Computed values

| Crystal | Space group | System | experimental value | Theory | Remark | V/N [Å³/atom] |
|---|---|---|---|---|---|---|
| Y2FeZnC | P4/mmm, #123 | uniaxial [110] strain of +1.2% | - | PET-OMat-S (machine-learned potential) | - | 18.1 |
| monoclinic AlNbO4 | C2/m, #12 | - | - | PET-MAD-S 1.6+D3(BJ) (machine-learned potential) | - | 11.7 |
| BaSe | R3m, #160 | - | BaSe (Fm-3m): volume 35.94 Å³/atom (diffraction) | PET-OMat-S (machine-learned potential) | - | 37.4 |
| CaTiN2 | Pmmn, #59 | - | volume 13.41 Å³/atom (293 K, diffraction) | r2SCAN meta-GGA | - | 13.4 |
| ordered Hf0.5Ti2.5MoGa2 | C2/m, #12 | +0.8% equibiaxial strain in (001) | - | DFT (PBEsol) | - | 15.9 |
| bcc Ba | - | -1.5% equibiaxial strain in (001) | unstrained Ba (Im-3m): volume 62.50 Å³/atom (5 K, diffraction) | HSEsol | - | 62.1 |
| B2NP | R3m, #160 | -0.75% equibiaxial strain in (0001) | - | SevenNet-l3i5 (machine-learned potential) | - | 8.2 |
| GaAs | I4mm, #107 | - | GaAs (F-43m): volume 22.59 Å³/atom (diffraction) | DFT-LDA | - | 19.5 |
| Ti3VCN | Imm2, #44 | - | - | DFT (PBEsol) | - | 12.2 |
| NiAs-type TiAs | - | under an applied pressure of 4 GPa | - | PET-OMAD-S (machine-learned potential) | doubtful: it relaxed to a cell whose proportions differ from the given one's by over 8% | 16.4 |
| Ta4CuAgAl6 | C2/m, #12 | - | - | DFT (PBEsol) | - | 15.7 |
| Cs2AuI | P4/mmm, #123 | - | - | BEEF-vdW | - | 49.4 |
| ordered ScCuGe0.5Sn0.5 | P3m1, #156 | - | - | r2SCAN meta-GGA | - | 17.7 |
| BaPt2P4 | Immm, #71 | - | - | rMS-RPBEl | - | 19.8 |
| Ag2CuPSe4 | I-4, #82 | - | - | DFT-LDA | - | 22.0 |
| ordered Sc0.2In0.6Ga0.2N | R3m, #160 | -2.25% equibiaxial strain in (0001) | - | DFT (PBEsol) | - | 14.0 |
| Co6CuRuAl4 | I4mm, #107 | - | - | PET-OMat-S (machine-learned potential) | - | 12.0 |
| Sr3AlO4F | I4/mcm, #140 | - | - | SevenNet-0+D3(BJ) (machine-learned potential) | - | 14.2 |
| BaSrPtSi | R3m, #160 | - | - | DFT-LDA | - | 31.6 |
| MgTi2Sn | P4/mmm, #123 | - | - | vdW-DF-C09 | - | 18.4 |
| ZrTiAg | I4mm | - | - | rev-vdW-DF2 | - | 18.9 |
| LiCo2P2 | I4/mmm, #139 | - | - | r2SCAN+rVV10 | - | 12.1 |
| Rb3Ag3Sb2 | R-3m, #166 | - | - | DFT (PBEsol) | - | 32.5 |
| La2Zr2O5Te2 | I4/mmm, #139 | under an applied pressure of 12 GPa | - | r2SCAN meta-GGA | - | 18.5 |